Benchmark for CaCu3V4O12 (Im-3)

Volume
- calculated, PBE: 9.8 Å³/atom
- calculated, PET-OMat-S (machine-learned potential): 10.1 Å³/atom
- calculated, r²SCAN: 9.58 Å³/atom
- experiment: 9.66 Å³/atom (diffraction)

Lattice constant a
- calculated, PBE: 7.327 Å
- experiment: 7.281 Å (polycrystal)
- experiment: 7.285 Å (diffraction)